Al4SiC4 [Pnma] by derived from HSE06, and from the study of doping limits (r²SCAN, against HSE06's band edges) => doping-limit window width 0.40 eV
(CS2)(S12) [R-3m], (0001) face by r²SCAN+rVV10 => specific surface energy 0.14 J/m²
Y2Mn2B7C [Pmc2_1] by r2SCAN meta-GGA => shear modulus μ 180 GPa, Young's modulus E 415 GPa
Hf3NiPt2InSnSb [Imm2] by DFT (PBEsol) => mass density 12.25 g/cm^3, decomposition energy ΔEd (compound minus competing phases) 46 meV per atom
Zr5RuN3 [P4/mmm], (110) surface by r2SCAN meta-GGA => E_vac − EF 3.21 eV
(103)-oriented PdPtIn2 surface [P4/mmm] by r2SCAN meta-GGA (remark: perhaps lowered by a distortion) => specific surface energy 0.90 J/m²
Cu2B2O3I2 [C2], neutral missing copper atom (VCu) by r2SCAN meta-GGA => total magnetic moment difference (cell with one vacancy minus perfect cell) 0.00 μ_B
SnAs3 [R-3m] by r²SCAN+rVV10 => mass density 5.51 g/cm^3, decomposition energy ΔEd (compound minus competing phases) 53 meV per atom, cohesive energy per atom 3.17 eV per atom, density of states at the Fermi level 0.25 per eV per atom
Mg4InAsTe4 [Cmc2_1] by HSE06 hybrid DFT => mean atomic volume 32.7 Å³/atom
ordered Ba0.2Sr0.8O [P-3m1] by r2SCAN meta-GGA => mass density 5.30 g/cm^3, decomposition energy ΔEd (compound minus competing phases) 8 meV per atom, cohesive energy per atom 5.27 eV per atom
Zr7As8 [Fm-3m], (100) surface by r2SCAN meta-GGA => specific surface energy 0.72 J/m²
LiCa2Os3 [P6_3/mmc] by r2SCAN meta-GGA => net magnetization 0.00 Bohr magnetons per atom
In4W6N9 [P-6m2] by r²SCAN+rVV10 => mean atomic volume 12.4 Å³/atom
Co4Ni5Al [Cmmm] by r2SCAN meta-GGA => mean atomic volume 10.8 Å³/atom
Hf3SiC2 [P63/mmc], (10-11) surface by r2SCAN meta-GGA => specific surface energy 2.30 J/m²
Hf4CuAu3 [Pmm2] by DFT (PBEsol) => shear modulus μ 25 GPa, Young's modulus E 72 GPa
wurtzite-derived beta-CuGaO2, no spin by HSE06 hybrid DFT => calculated smallest direct gap 1.19 eV, mass density 5.72 g/cm^3 [experiment: CuGaO2 (R-3m): density = 6.034 g/cm³ (X-ray); CuGaO2 (Pna21): band gap = 1.47 eV (powder, diffuse reflectance absorption edge)]
(110)-oriented Ta2O5 surface [Pmmn] by r2SCAN meta-GGA => VBM depth below vacuum 6.80 eV
Ca2Sb [I4/mmm] by HSE06 hybrid DFT => calculated smallest direct gap 0.62 eV
Ag11Sb [C2/m], (001) surface, slab: large by r2SCAN meta-GGA => chlorine adsorption energy calculated with the r²SCAN functional -0.34 eV, ΔE_ads(CH3) at the r²SCAN level 0.97 eV, difference in adsorption energy (Cl minus CH3) at the r2SCAN level -1.31 eV
(0001)-oriented CaNi4B surface [P6/mmm] by DFT (PBEsol) => specific surface energy 1.83 J/m²
Zr4TlB7 [P-6m2] by r2SCAN meta-GGA => average surface energy of the equilibrium crystal shape 0.92 J/m², largest {hkl} Wulff area fraction 77 %, equilibrium crystal shape (ECS) elongation 1
Cs2InAlF6 [Fm-3m] by HSEsol => calculated Eg 5.40 eV
Tl2WO4 [P-3m1] by r²SCAN+rVV10 => mass density 8.11 g/cm^3, decomposition energy ΔEd (compound minus competing phases) 12 meV per atom, cohesive energy per atom 5.25 eV per atom [experiment: Tl2WO4 (hexagonal): density = 7.854 g/cm³]